At the PET-OMat-S (machine-learned potential) level, rhombohedral GaAlAsBi (R3m, #160) shows a C44 of 24.40 GPa.
At the MACE-MPA-0+D3(BJ) (machine-learned potential) level, rhombohedral BiSbI<sub>6</sub> (R3, #146) shows a C44 of 6.59 GPa and a Voigt-Reuss-Hill Poisson ratio ν<sub>VRH</sub> of 0.215.
At the SevenNet-0+D3(BJ) (machine-learned potential) level, tetragonal lithium tetraselenophosphate (I-42m, #121) shows a C44 of 5.57 GPa, a maximum phonon frequency at Γ (simulation cell) of 349.0 cm-1, a Voigt-Reuss-Hill Poisson ratio ν<sub>VRH</sub> of 0.421, a longitudinal wave velocity of the polycrystalline aggregate of 3.056 km/s, a shear sound speed (polycrystalline) of 1.132 km/s and a Debye temperature from elastic constants of 136.4 K.
According to RPBE, BeGeAs2 (R3m) (remark: doubtful) has a C44 of 42.00 GPa.
At the MACE-MPA-0 (machine-learned potential) level, rhombohedral MgGeTiSnO<sub>6</sub> (R3, #146) shows a C44 of 38.30 GPa, a maximum phonon frequency at Γ (simulation cell) of 711.0 cm-1, a Voigt-Reuss-Hill Poisson ratio ν<sub>VRH</sub> of 0.306, a longitudinal wave velocity of the polycrystalline aggregate of 6.052 km/s, a shear sound speed (polycrystalline) of 3.201 km/s and a Debye temperature from elastic constants of 463.9 K.
At the MACE-MPA-0+D3(BJ) (machine-learned potential) level, rhombohedral Mg<sub>2</sub>LaTaO<sub>6</sub> (R-3, #148) shows a C44 of 70.74 GPa, a Voigt-Reuss-Hill Poisson ratio ν<sub>VRH</sub> of 0.282, a longitudinal wave velocity of the polycrystalline aggregate of 6.524 km/s, a shear sound speed (polycrystalline) of 3.594 km/s and a Debye temperature from elastic constants of 508.0 K.
According to PET-OMat-S (machine-learned potential), tetragonal SrAg<sub>2</sub>AlSb (I4mm, #107) has a C44 of 25.64 GPa.
At the r²SCAN+D3(BJ) level, tetragonal lanthanum oxyiodide (P4/nmm, #129) shows a C44 of 14.47 GPa and a Voigt-Reuss-Hill Poisson ratio ν<sub>VRH</sub> of 0.209.
According to PET-OMat-S (machine-learned potential), hexagonal RuCoSi (P-62m, #189) has a C44 of 92.82 GPa and a Voigt-Reuss-Hill Poisson ratio ν<sub>VRH</sub> of 0.406.
At the MACE-MPA-0 (machine-learned potential) level, rhombohedral MgGeSn<sub>2</sub>O<sub>6</sub> (R3, #146) shows a C44 of 41.59 GPa, a Voigt-Reuss-Hill Poisson ratio ν<sub>VRH</sub> of 0.351, a longitudinal wave velocity of the polycrystalline aggregate of 5.674 km/s, a shear sound speed (polycrystalline) of 2.721 km/s and a Debye temperature from elastic constants of 390.9 K.
At the MACE-MPA-0 (machine-learned potential) level, trigonal CoCu<sub>2</sub> (P-3m1, #164) shows a C44 of 54.86 GPa, a Voigt-Reuss-Hill Poisson ratio ν<sub>VRH</sub> of 0.307, a longitudinal wave velocity of the polycrystalline aggregate of 5.167 km/s, a shear sound speed (polycrystalline) of 2.726 km/s and a Debye temperature from elastic constants of 401.4 K.
According to PET-MAD-S 1.6 (machine-learned potential), Ta4Zn5 (I4/mmm) has a C44 of 86.30 GPa and a Voigt-Reuss-Hill Poisson ratio ν<sub>VRH</sub> of 0.302.
At the MACE-MPA-0 (machine-learned potential) level, trigonal HfTi<sub>2</sub>N<sub>3</sub> (P-3m1, #164) shows a C44 of 165.8 GPa, a Voigt-Reuss-Hill Poisson ratio ν<sub>VRH</sub> of 0.254, a longitudinal wave velocity of the polycrystalline aggregate of 7.325 km/s, a shear sound speed (polycrystalline) of 4.206 km/s and a Debye temperature from elastic constants of 638.8 K.
At the MACE-MPA-0 (machine-learned potential) level, RbAlGeO4 (P63) shows a C44 of 29.70 GPa, a Voigt-Reuss-Hill Poisson ratio ν<sub>VRH</sub> of 0.256, a longitudinal wave velocity of the polycrystalline aggregate of 5.383 km/s, a shear sound speed (polycrystalline) of 3.081 km/s and a Debye temperature from elastic constants of 398.6 K.
At the PET-OMat-S+D3(BJ) (machine-learned potential) level, hexagonal ordered Ge<sub>1.5</sub>Sn<sub>1.5</sub>N<sub>4</sub> (P-6, #174) shows a C44 of 47.98 GPa and a maximum phonon frequency at Γ (simulation cell) of 821.9 cm-1.
At the DFT (PBEsol) level, rhombohedral ScAl<sub>2</sub>InO<sub>6</sub> (R3, #146) shows a C44 of 97.69 GPa, a maximum phonon frequency at Γ (simulation cell) of 686.2 cm-1, a formation energy referenced to the R3 phases of ScIn<sub>3</sub>O<sub>6</sub> and ScAl<sub>3</sub>O<sub>6</sub> of 8.640 meV atom⁻¹, a Voigt-Reuss-Hill Poisson ratio ν<sub>VRH</sub> of 0.269, a longitudinal wave velocity of the polycrystalline aggregate of 7.896 km/s and a shear sound speed (polycrystalline) of 4.441 km/s.
According to SevenNet-l3i5 (machine-learned potential), rhombohedral TiBiScRuO<sub>6</sub> (R3, #146) has a C44 of 33.44 GPa, a maximum phonon frequency at Γ (simulation cell) of 571.6 cm-1, a formation energy referenced to the R3 phases of TiBiSc<sub>2</sub>O<sub>6</sub> and TiBiRu<sub>2</sub>O<sub>6</sub> of 19.80 meV atom⁻¹, a Voigt-Reuss-Hill Poisson ratio ν<sub>VRH</sub> of 0.398, a longitudinal wave velocity of the polycrystalline aggregate of 5.245 km/s and a shear sound speed (polycrystalline) of 2.156 km/s.
At the PET-OMAD-S (machine-learned potential) level, CdHgZn3S5 (R3m) shows a C44 of 21.11 GPa.
According to PBE+D3(BJ), trigonal ordered HfSe<sub>1.5</sub>S<sub>0.5</sub> (P-3m1, #164) has a C44 of 13.32 GPa, a Voigt-Reuss-Hill Poisson ratio ν<sub>VRH</sub> of 0.207 and a hole effective mass m<sub>h</sub>* harmonically averaged over directions of 0.432 mₑ.
According to MACE-MPA-0 (machine-learned potential), trigonal Ru<sub>2</sub>PtAg (P3m1, #156) has a C44 of 46.22 GPa and a Voigt-Reuss-Hill Poisson ratio ν<sub>VRH</sub> of 0.322.
At the MACE-MPA-0+D3(BJ) (machine-learned potential) level, trigonal ordered In<sub>0.5</sub>Ga<sub>0.5</sub>Se<sub>0.5</sub>Te<sub>0.5</sub> (P3m1, #156) shows a C44 of 9.00 GPa.
According to PET-OMat-S (machine-learned potential), tetragonal TaNbN (P4/nmm, #129) has a C44 of 68.51 GPa.
According to MACE-MPA-0 (machine-learned potential), ferroelectric LN (R3c, #161) has a C44 of 32.90 GPa, a Voigt-Reuss-Hill Poisson ratio ν<sub>VRH</sub> of 0.302, a longitudinal wave velocity of the polycrystalline aggregate of 5.877 km/s, a shear sound speed (polycrystalline) of 3.131 km/s and a Debye temperature from elastic constants of 465.8 K. As measured, it has a C44 of 59.5 GPa (trigonal ferroelectric, point group 3m, single crystal, 298 K, impedance spectroscopy resonance), a Poisson's ratio of 0.261 (trigonal, single crystal, 298 K, Hill average of single-crystal constants, adiabatic, ultrasonic pulse), a longitudinal speed of sound of 7300 m/s, or 7.3 km/s (single crystal, quasi-longitudinal wave, about 5 deg from Z axis in Y-Z plane), a transverse speed of sound of 3.57 km/s and a Debye temperature of 503 K (diffraction, niobium-rich crystal, X-ray Debye-Waller factor).
According to PET-OMAD-S (machine-learned potential), Ta4NbVN6 (P-6) has a C44 of 192.8 GPa, a maximum phonon frequency at Γ (simulation cell) of 716.1 cm-1, a formation energy referenced to the P-6 phases of Ta<sub>2</sub>VN<sub>3</sub> and Ta<sub>2</sub>NbN<sub>3</sub> of 2.105 meV atom⁻¹, a Voigt-Reuss-Hill Poisson ratio ν<sub>VRH</sub> of 0.252, a longitudinal wave velocity of the polycrystalline aggregate of 6.538 km/s and a shear sound speed (polycrystalline) of 3.763 km/s.
According to PET-OMAD-S (machine-learned potential), hexagonal TiMoN<sub>2</sub> (P-6m2, #187) has a C44 of 179.4 GPa, a Voigt-Reuss-Hill Poisson ratio ν<sub>VRH</sub> of 0.232, a longitudinal wave velocity of the polycrystalline aggregate of 8.651 km/s, a shear sound speed (polycrystalline) of 5.110 km/s and a Debye temperature from elastic constants of 793.0 K.
At the MACE-MPA-0 (machine-learned potential) level, Al5GaN6 (P31m) shows a C44 of 97.01 GPa, a Voigt-Reuss-Hill Poisson ratio ν<sub>VRH</sub> of 0.247, an empirical Vickers hardness estimate of 16.36 GPa, a longitudinal wave velocity of the polycrystalline aggregate of 9.357 km/s, a shear sound speed (polycrystalline) of 5.424 km/s and a Debye temperature from elastic constants of 809.5 K.
At the SevenNet-0 (machine-learned potential) level, IrNiCuAl3 (P4mm) (remark: doubtful: it relaxed to a cell whose proportions differ from the given one's by over 8%) shows a C44 of 34.14 GPa and a Voigt-Reuss-Hill Poisson ratio ν<sub>VRH</sub> of 0.424.
At the rVV10 level, trigonal NbWSe<sub>3</sub>Te (P3m1, #156) shows a C44 of 10.01 GPa.
At the MACE-MPA-0 (machine-learned potential) level, Ti2AlGaO6 (R3) shows a C44 of 63.50 GPa, a maximum phonon frequency at Γ (simulation cell) of 587.5 cm-1, a formation energy referenced to the R3 phases of AlGa<sub>3</sub>O<sub>6</sub> and Ti<sub>3</sub>AlO<sub>6</sub> of 66.38 meV atom⁻¹, a Voigt-Reuss-Hill Poisson ratio ν<sub>VRH</sub> of 0.332, a longitudinal wave velocity of the polycrystalline aggregate of 7.568 km/s and a shear sound speed (polycrystalline) of 3.795 km/s.
At the DFT (PBEsol) level, α-magnesium hydride (P4<sub>2</sub>/mnm, #136) shows a C44 of 36.65 GPa, a Voigt-Reuss-Hill Poisson ratio ν<sub>VRH</sub> of 0.240, a longitudinal wave velocity of the polycrystalline aggregate of 8.112 km/s, a shear sound speed (polycrystalline) of 4.742 km/s and a Debye temperature from elastic constants of 726.6 K.
According to PET-OMAD-S+D3(BJ) (machine-learned potential), trigonal ordered MgSn<sub>0.75</sub>Si<sub>0.25</sub>N<sub>2</sub> (P3m1, #156) has a C44 of 42.33 GPa, a maximum phonon frequency at Γ (simulation cell) of 936.8 cm-1, a formation energy referenced to the P3m1 phases of MgSiN<sub>2</sub> and MgSnN<sub>2</sub> of -6.835 meV atom⁻¹, a Voigt-Reuss-Hill Poisson ratio ν<sub>VRH</sub> of 0.327, a longitudinal wave velocity of the polycrystalline aggregate of 6.527 km/s and a shear sound speed (polycrystalline) of 3.308 km/s.
According to SevenNet-0 (machine-learned potential), trigonal Y<sub>3</sub>Al<sub>2</sub>InN<sub>6</sub> (P3m1, #156) has a C44 of 38.22 GPa, a maximum phonon frequency at Γ (simulation cell) of 797.0 cm-1 and a formation energy referenced to the P3m1 phases of YAlN<sub>2</sub> and YInN<sub>2</sub> of 12.90 meV atom⁻¹.